Computed values

La2InTe4Cl (Pbam) by r²SCAN+rVV10 -> volume 29.8 Å³/atom
antiperovskite Co₃CuN by DFT (PBE) -> volume 10.4 Å³/atom
MgZn₂P₂ (No. 137) by r2SCAN meta-GGA -> volume 19.2 Å³/atom
NaNi3BAs (P6/mmm) by r2SCAN meta-GGA -> volume 12.7 Å³/atom
YCo₂NiB₂ (No. 65), nonmagnetic calculation by r2SCAN meta-GGA -> volume 10.8 Å³/atom
Rb₂PtAs₂ (No. 63) by r2SCAN meta-GGA -> volume 33.1 Å³/atom
CuNbI6 (P2/m) by r²SCAN+rVV10 -> volume 35.8 Å³/atom
Sr₂Lu₆O₁₁ (No. 63) by HSE06 hybrid DFT -> volume 13.9 Å³/atom
MnO(OH) (No. 31) by r²SCAN+rVV10 -> volume 8.3 Å³/atom; vs experiment: MnO(OH) (Pnma): volume = 8.72 Å³/atom (diffraction)
LuSF (No. 129) by r²SCANh -> volume 15.3 Å³/atom; vs experiment: LuSF (R-3m): volume = 18.72 Å³/atom (diffraction)
LaLuTe₃ (No. 63) by BEEF-vdW -> volume 33.9 Å³/atom
Sr₃FeO₅ (No. 71) by r²SCAN+U -> volume 14.3 Å³/atom
CsUSe₃ (No. 221) by r²SCAN+rVV10 -> volume 32.4 Å³/atom
Mg(BF4)F (Cmc21) by r²SCAN+U -> volume 13.7 Å³/atom
KAgPdBr₆ (No. 146) by r2SCAN meta-GGA -> volume 28.7 Å³/atom
α-NaSbS₂ by HSEsol -> volume 23.6 Å³/atom; vs experiment: NaSbS2 (P-1): volume = 23.95 Å³/atom (diffraction)
Fe2O3 (Cm) by r2SCAN meta-GGA -> volume 10.9 Å³/atom; vs experiment: Fe2O3 (R-3c): volume = 10.09 Å³/atom (diffraction)
Fe2WO6 (Pbcn) by r2SCAN meta-GGA -> volume 10.5 Å³/atom; vs experiment: volume = 10.59 Å³/atom (diffraction)
Sr₃GaP₃ (No. 64) by r²SCANh -> volume 26.7 Å³/atom; vs experiment: volume = 26.57 Å³/atom (200 K, diffraction)
HgZr₂O₄F₂ (No. 12) by r²SCANh -> volume 12.5 Å³/atom
KNa₂Ag₂F₅ (No. 166) by r²SCAN+U -> volume 14.2 Å³/atom
CsMn2Bi2 (C2/m) by r2SCAN meta-GGA -> volume 34.0 Å³/atom
Li3TlO2 (C2/m) by r²SCANh -> volume 12.5 Å³/atom
IrSbSe (No. 29) by r²SCAN+rVV10 -> volume 19.9 Å³/atom